* In2AlGaO6 (space group Cm), -0.75% biaxial strain in the (001) plane: PBE0@PBE calculated smallest direct gap 4.678 eV
* lanthanum aluminum oxide LaAlO₃ (space group I4/mcm), +3% uniaxial strain along [001]: PET-MAD-S 1.6 (machine-learned potential) lowest q = 0 optical phonon frequency ν_opt (minus sign if imaginary) 48.81 cm^-1
* WGeSi2O8 (space group P3m1): PET-OMAD-S (machine-learned potential) volume per atom 21.5 Å3/atom
* Zr₂NO (space group R-3m): SevenNet-0 (machine-learned potential) C44 58.10 GPa, polycrystalline Poisson's ratio ν (Hill average) 0.390, aggregate compressional wave velocity V_P 6.094 km s⁻¹, aggregate shear-wave velocity V_S 2.592 km s⁻¹, Debye temperature from elastic constants 378.2 K
* MgZnW2O8 (space group P2), +1% biaxial strain in the (001) plane: PET-OMAD-S (machine-learned potential) volume per atom 11.1 Å3/atom
* ordered Si₁.₅Sn₀.₅C (space group P3m1), at 8 GPa: DFT-LDA (remark: doubtful: the k-mesh, or the interpolation on it, may be too coarse) electronic DOS in a window of about ±0.2 eV centered on the Fermi energy 0.290 states/eV per atom
* vanadium antimonide V₃Sb₂ (space group R-3m), -2% biaxial strain in the (0001) plane: DFT (PBE) volume per atom 17.5 Å3/atom
* RuCoAs (space group Pnma): DFT (PBE) length of lattice vector a 5.078 angstrom, lattice parameter b 3.798 angstrom, unit cell dimension c 8.129 angstrom
* beta-Si₃N₄, +2% biaxial strain in the (10-10) plane: PBE+D3(BJ) calculated bandgap 3.92 eV [expt.: unstrained Si3N4 (amorphous): band gap 5.0 eV (stoichiometric)]
* intermetallic Au₂PdIn (space group P3m1): DFT (PBEsol) volume per atom 17.6 Å3/atom
* ordered MoS₁.₅Te₀.₅ (space group P3m1), -0.75% uniaxial strain along [0001]: DFT (PBEsol) calculated bandgap 0.23 eV
* ordered Sn₀.₃Ge₀.₇ (space group R3m): GFN1-xTB (tight binding) volume per atom 26.6 Å3/atom
* zinc-blende Si₀.₅Ge₀.₅, +0.5% biaxial strain in the (001) plane: GFN1-xTB (tight binding) strain energy 0.426 meV per atom, average in-plane stress (tensile positive) 0.573 GPa
* intermetallic TaWMo₂ (space group Fm-3m): DFT (PBE) volume per atom 16.4 Å3/atom
* WC-type TaN, +3% biaxial strain in the (0001) plane, other dimensions held: DFT (PBE) average nearest-neighbor distance ⟨d_NN⟩ 2.277 angstrom, d_min(Ta–first shell) 2.277 angstrom, largest Ta–ligand distance in the first coordination shell 2.277 angstrom
* mercury barium cadmium oxide HgBa₂CdO₄ (space group P4/mmm): rSCAN electronic DOS in a window of about ±0.2 eV centered on the Fermi energy 0.154 states/eV per atom
* HFeSe₂ (space group Pnnm): r²SCAN+rVV10 net spin moment 0.23 Bohr magnetons per atom
* intermetallic LiMg₃ (space group Fm-3m): DFT (PBE) volume per atom 21.6 Å3/atom
* Ti₃CN₂ (space group Immm), +2.4% biaxial strain in the (010) plane: MACE-MPA-0 (machine-learned potential) volume per atom 10.0 Å3/atom
* InGa3N4 (space group Pm), +2% uniaxial strain along [010], other dimensions held: DFT (PBE) directional harmonic mean hole mass ⟨1/m_h*⟩⁻¹ 0.280 m0, strain energy 4.114 meV per atom, uniaxial normal stress (compression negative) 5.231 GPa
* Co2AgCu (space group P-6m2): DFT (PBEsol) ΔH_f 0.35 eV atom⁻¹
* Sb₂Te₃ (space group R-3m), +1% biaxial strain in the (0001) plane: r²SCAN+D4 volume per atom 33.3 Å3/atom [expt.: unstrained Sb2Te3 (R-3m): volume 31.97 Å³/atom (302 K, diffraction)]
* RbMg₂AsSe (space group I-4m2): PET-OMAD-S+D3(BJ) (machine-learned potential) (remark: without LO-TO splitting) top zone-centre optical mode 328 cm^-1
* intermetallic PtPb (space group P6₃/mmc): r2SCAN meta-GGA lowest q = 0 optical phonon frequency ν_opt (minus sign if imaginary) 70.23 cm^-1